G0W0 with spin-orbit coupling gives K2NbSbO6 (R-3m) a calculated band gap of 3.5 eV.

PBEsol predicts that YRuAsO (P4/nmm) has an energy of formation of -1.9 eV/atom.

r2SCAN predicts that ScNb7 (P4/mmm) (non-spin-polarized) has an energy of formation of 0.1 eV/atom.

r2SCAN predicts that KPbF3 (R3c) has an energy of formation of -2.7 eV/atom.

r2SCAN predicts that 211 MAX phase Ta2AlC has a plasma energy in r2SCAN of 5.02 eV, a resistivity at 300 K of a square wire 8 nm wide in r2SCAN of 18.1 μΩ cm, a phonon-limited resistivity at 77 K by Ziman's formula in r2SCAN of 1.74 μΩ cm, a rise of the phonon-limited resistivity with temperature at 300 K in r2SCAN of 0.41 % per K, a Drude lifetime of the electrons at 300 K in r2SCAN of 14.6 fs and a ratio of the highest to the lowest resistivity by direction of 5.46.

r2SCAN predicts that Rb2GeCl6 (P6_3mc) has an energy of formation of -1.6 eV/atom.

G0W0 with spin-orbit coupling gives CsSnAs3O6 (R3) a calculated band gap of 5.5 eV.

r²SCAN+rVV10 predicts that La2Bi (I4/mmm) has a density of 7.98 g/cm³, an energy above competing phases of -30 meV/atom, a cohesive energy of 4.60 eV/atom and a states at Fermi level of 0.85 per eV per atom.

PBE predicts that Zr3Mo3P2S (P-62m) has a volume of 16 Å³/atom.

r2SCAN predicts that NaAuTe (Cmme) has a static permittivity of 11.

r2SCAN gives ScRh4PtP (P4/mmm) a density of 11.03 g/cm³, an energy above competing phases of 58 meV/atom, a cohesive energy of 5.76 eV/atom and a states at Fermi level of 0.73 per eV per atom.

r2SCAN predicts that LiLuZnF6 (P312) has a volume of 12 Å³/atom.

r²SCAN+rVV10 predicts that ZrSeS2 (Pm) (remark: or more) has a hole mass in the heaviest direction of 50 mₑ.

r²SCAN+rVV10 predicts that Li4Ir2PdPt2 (R-3m) has a highest plasma frequency of any direction of 7.40 eV and a difference between the highest and the lowest plasma frequency of 6.53 eV.

G0W0 from r²SCAN gives Na2SrSbH (I4/mcm) (start: r²SCAN) a least direct gap by G0W0 from r2SCAN of 1.68 eV and an excess of the least direct gap over the band gap by G0W0 from r2SCAN of 0.23 eV.

r²SCAN+rVV10 predicts that SnS2 (I4_1/amd) has a volume of 25 Å³/atom.

an optimally tuned hybrid (PBE-based) gives LiGaSi2O6 (C2/c) a tuned share of exact exchange at short range of 34.3 % and a spread of the Wannier function that it's tuned on of 0.89 Å².

a Pourbaix diagram (r²SCAN, with tabulated energies of ions and oxides) gives Li2MgPb3 (P4/mmm) (pH: 7) a driving force to decompose in water at pH 7 and 0 V of 1.45 eV per atom, a share of its atoms other than O and H that dissolve or leave as gas at pH 7 and 0 V of 50 % and a volume of the solids with oxygen that it turns into at pH 7 and 0 V, over its own of 0.0.

an independent-particle absorption spectrum (r²SCAN+rVV10, shifted to HSE06's gap) gives SrAuTeF (P4/nmm) a birefringence at 589 nm of 0.117, a refractive index at 589 nm of 3.07 and a calculated height of the onset of absorption above the band gap of 0.04 eV.

PBEsol predicts that HfRe (Pm-3m) has a calculated band gap of 0.0 eV.

rev-vdW-DF2 gives PbNbS2 (P6_3/mmc) an energy of formation of -1.0 eV/atom.

r²SCAN+rVV10 predicts that RbPbCl3 (Cmcm) has a net moment of 0.0 μB/atom.

r²SCAN+rVV10 predicts that RaSrNH (R-3m) has an energy of formation of -0.7 eV/atom.

PBEsol predicts that LiIrGa2 (Fm-3m) has a ratio of the highest to the lowest resistivity by direction of 1.00, a phonon-limited resistivity at 300 K along the best direction of 16.85 μΩ cm and a resistivity at 300 K of a square wire 8 nm wide of 27.7 μΩ cm.